Crystal, Space group, Case, Method, Remark, Result, observed
Lu, P63/mmc, -1.5% uniaxial strain along [11-20], DFT-r2SCAN, -, volume 28.8 Å³/atom, unstrained Lu (P63/mmc): volume = 29.50 Å³/atom (diffraction)
C₅H₃IN₂O₂, "P1, No. 1", pressure: 4 GPa, PET-MAD-S 1.6+D3(BJ) (machine-learned potential), -, volume 10.6 Å³/atom, -
CoTe, "P4/nmm, No. 129", -, r²SCAN+rVV10, -, volume 20.8 Å³/atom, -
ZnPb2S2Se, C2, -, DFT-PBEsol, -, formation energy -0.51 eV/atom, -
KClF₆, "R3̄m, No. 166", -, BEEF-vdW, -, volume 16.3 Å³/atom, -
PdNi₂, "P3̄m1, No. 164", -, DFT-PBEsol, -, volume 12.0 Å³/atom, -
MgCd₃Se₂Te₂, "P3m1, No. 156", -, r²SCANh, -, volume 31.4 Å³/atom, -
Cd2Al2Se3Te2, P-3m1, +3% biaxial strain in the (0001) plane, r²SCAN+D3(BJ), -, "energy relative to the unstrained cell 14.38 meV/atom; mean in-plane stress, positive in tension 2.822 GPa", -
H₄CuO₂Cl₂, "Pmna, No. 53", pressure: 2.5 GPa, TASK, -, largest spin moment on one atom 0.668 μB, -
LiS, "P6₃/mmc, No. 194", +1.5% biaxial strain parallel to (0001), MS-PBEl, -, calculated band gap 1.76 eV, -
Sn₄C₂TeSe, "P6̄m2, No. 187", -, SevenNet-l3i5 (machine-learned potential), doubtful: it relaxed to a cell whose proportions differ from the given one's by over 8%, volume 21.2 Å³/atom, -
CuGaBr₄, "I4̄, No. 82", -, PET-MAD-S 1.6 (machine-learned potential), -, bulk modulus 11 GPa, -
Rh₂CoPtAl₄, "R3̄m, No. 166", -, DFT (LDA), -, density of states within about 0.2 eV of the Fermi level 0.615 states/eV per atom; spin polarisation near the Fermi level 8.66 %; largest spin moment on one atom 0.422 μB, -
Hf₄FeIr₃, "I4/mmm, No. 139", -, WC, -, net magnetic moment 0.15 μB/atom, -
WNi₅Al₄, "P4/mmm, No. 123", -1.5% biaxial strain parallel to (001), PET-MAD-S 1.6 (machine-learned potential), -, volume 11.8 Å³/atom, -
hexagonal CsNiF₃, "P6₃/mmc, No. 194", opposite spins on successive (0001) layers, SCAN0, doubtful: it includes the strain energy of another functional's geometry, energy relative to the ferromagnetic start 5.45 meV per Ni atom, -
Al₄SiC₄, "P6₃mc, No. 186", -1% axial strain in the [0001] direction, DFT-r2SCAN, -, volume 11.1 Å³/atom, "unstrained Al4SiC4 (P63mc): volume = 11.20 Å³/atom (298 K, diffraction)"
La₂Rh₃Cd, "R3̄m, No. 166", at the lattice parameters of La₂Rh₃Zn, DFT (LDA), -, density of states within about 0.2 eV of the Fermi level 0.506 states/eV per atom, -
ScAl₃C₃, "P6₃/mmc, No. 194", -, DFT-HSE06, -, calculated smallest direct gap 2.323 eV; hole mass (harmonic mean over directions) 0.328 m_e, -
MnP-type MoAs, -, -1% biaxial strain parallel to (001), DFT-r2SCAN, -, volume 16.1 Å³/atom, -
Pd₅Ag₂Te, "I4mm, No. 107", -2.4% axial strain in the [001] direction, HISS, -, volume 16.6 Å³/atom, -
MgZn₅S₄Se₂, "P3m1, No. 156", pressure: 3 GPa, DFT-PBEsol, -, volume 20.0 Å³/atom, -
Sr2VO3, C2/m, -, PBEsol+DMFT, -, largest lasting moment of a d shell in the paramagnet 2.914 μB; largest instantaneous moment of a d shell 2.995 μB, -
Ag₄Ge₂S₄TeSe, "Cm, No. 8", -, DFT-r2SCAN, doubtful, hole mass (harmonic mean over directions) 0.269 m_e, -